## ZnCdMg2O4 (#6)
DFT-PBEsol results
remark: doubtful: it includes the strain energy of another functional's geometry
heat of formation: -1.92 eV per atom

## brookite titania (#61), biaxial ε∥ = -1.5%, (001) plane
DFT-PBE results
a-axis length: 5.101 angstrom
b lattice parameter: 9.125 angstrom
c-axis lattice parameter: 5.589 angstrom
mass density: 4.079 g/cm³
mean nearest-neighbor separation: 1.877 angstrom
d_min(Ti–first shell): 1.860 angstrom
experimental value: TiO2 (oP24, Pbca): a = 9.19 Å (on the paper's own axes); unstrained TiO2 (brookite, Pbca): density = 4.14 g/cm³ (printed as specific gravity)

## Ni2Pt3MnPd2 (#65), in the unit cell of Fe2MnPt3Ni2
LDA (VWN) results
magnetization M: 0.53 μB per atom

## Ni2Pt2Co2RuMn (#123), biaxial ε∥ = -1.2%, (001) plane
DFT-PBE results
magnetization M: 1.10 μB per atom

## CdO, sheet
DFT-PBE results
a-axis length: 4.479 angstrom
mean nearest-neighbor separation: 2.243 angstrom
separation of the outermost nuclei along the surface normal: 0.231 angstrom
d_min(Cd–first shell): 2.243 angstrom
maximum distance from Cd to its first-shell neighbors: 2.243 angstrom

## Sr2TiFeO6 (Fm-3m), on the lattice of Sr2RuFeO6
DFT-PBEsol results
average DOS within approximately ±0.2 eV of the Fermi level: 0.340 states/eV per atom
near-EF spin polarization: -95.68 %
maximum site-projected spin moment: 1.558 μ_B

## corundum-type V2O3 (R-3c), spins ferromagnetic
DFT-r2SCAN results
magnetization M: 0.80 μB per atom

## Ru4HfSrSi4 (#12), biaxial ε∥ = +1.6%, (010) plane
DFT-PBEsol results
theoretical E_gap: 0.00 eV

## iron sesquioxide (Fe2O3) (#167), -1% uniaxial strain parallel to [0001]
DFT-PBE results
average DOS within approximately ±0.2 eV of the Fermi level: 0.794 states/eV per atom
near-EF spin polarization: -98.57 %
maximum site-projected spin moment: 0.944 μ_B
strain energy Es: 0.642 meV per atom
applied uniaxial stress (σ > 0 for tension): -2.286 GPa
experimental value: unstrained Fe2O3 (hematite, R-3c): ordered moment = 4.9 μB (for Fe, bulk)

## Co6MoNb (#187), -1.2% uniaxial strain parallel to [11-20]
DFT-PBE results
magnetization M: 0.24 μB per atom

## Pt5La (#191)
DFT-PBEsol results
cell volume per atom: 18.3 Å^3/atom
experimental value: volume = 18.42 Å³/atom (diffraction)

## YIn5N6 (P-3m1)
DFT-PBEsol results
C33: 327.5 GPa
C44: 86.58 GPa
Hill-averaged Poisson ratio: 0.263
polycrystalline longitudinal sound velocity: 6.178 km/s
speed of sound (shear waves, polycrystal): 3.502 km/s
elastic Debye temperature θD: 495.0 K

## MgZnO2 (Pm), +2% biaxial strain in the (010) plane
DFT-PBE results
cell volume per atom: 12.5 Å^3/atom

## Pb8S7Se (#10), +1.5% equibiaxial strain in (001), other strain components zero
DFT-HSE06 results
theoretical E_gap: 0.92 eV

## SnPbCs2Cl6 (#123), +0.75% [110]/[001] shear strain
PET-OMat-S (machine-learned potential) results
strain energy Es: 0.034 meV per atom
stress in shear: 0.040 GPa

## TaSi2C2Sn (#156)
DFT-PBEsol results
theoretical E_gap: 0.00 eV

## AgLi2Sb (#225)
DFT-r2SCAN results
heat of formation: -0.43 eV per atom

## HgCd3STe3 (#156)
PET-OMat-S (machine-learned potential) results
heat of formation: -0.40 eV per atom

## β-quartz silicon dioxide
SCAN results
remark: doubtful
reciprocal of the direction-averaged inverse hole effective mass: 2.780 mₑ

## Ti2Ag5F13 (#12)
RPBE results
remark: doubtful
me*: 3.01 mₑ

## Mn3PtO7 (#11)
DFT-r2SCAN results
maximum site-projected spin moment: 3.520 μ_B

## titanium(IV) telluride (TiTe2), ultrathin sheet
r2SCAN+SOC results
remark: without LO-TO splitting
highest-frequency Γ mode without LO–TO splitting: 268 cm-1

## PtPd2NiSi4 (Pm)
MACE-MPA-0 (machine-learned potential) results
incompressibility: 158 GPa

## SiGe (#8), -0.8% uniaxial strain parallel to [010]
DFT-PBE results
a-axis length: 13.18 angstrom
b lattice parameter: 3.934 angstrom
c-axis lattice parameter: 9.726 angstrom
mass density: 3.807 g/cm³
mean nearest-neighbor separation: 2.403 angstrom
d_min(Ge–first shell): 2.422 angstrom

## ScSbSeTe2, ultrathin sheet, -1% uniaxial strain along the shortest lattice vector
DFT-PBE results
mean nearest-neighbor separation: 2.902 angstrom
separation of the outermost nuclei along the surface normal: 6.920 angstrom
d_min(Sb–first shell): 2.959 angstrom
maximum distance from Sb to its first-shell neighbors: 3.068 angstrom
in-plane lateral strain: 0.241 %

## MoW3Se6Te2 (#25), +3.6% [010]/[001] shear strain
PBE+D3(BJ) results
mean nearest-neighbor separation: 2.560 angstrom
d_min(W–first shell): 2.517 angstrom
maximum distance from W to its first-shell neighbors: 2.699 angstrom

## FeAlBi2O6 (#146), -3% uniaxial strain parallel to [0001]
mBJ results
remark: not the ground state
magnetization M: 0.50 μB per atom

## In4Te2SeS, ultrathin sheet
DFT (LDA) results
valence band maximum below the vacuum level: 5.83 eV

## AgRh3B4 (#25)
PET-OMAD-S (machine-learned potential) results
remark: doubtful: it relaxed to a cell whose proportions differ from the given one's by over 8%
VRH shear modulus G: 81.85 GPa
Hill Young's modulus EH: 221.2 GPa

## WRu3 (Pm-3m)
MACE-MPA-0 (machine-learned potential) results
incompressibility: 320 GPa

## Li5Cl4Br (#139), pressurized to 16 GPa
DFT-PBEsol results
relative change in volume ΔV/V0: -23.53 %

## hcp Cu (P63/mmc)
GFN1-xTB (tight binding) results
VRH shear modulus G: 18.52 GPa
Hill Young's modulus EH: 51.24 GPa
C11: 99.51 GPa
C12: 63.93 GPa
C13: 55.19 GPa
C33: 109.2 GPa
experimental value: Cu (Fm-3m): shear modulus = 47 GPa (298 K), Young's modulus = 117 GPa (hard temper)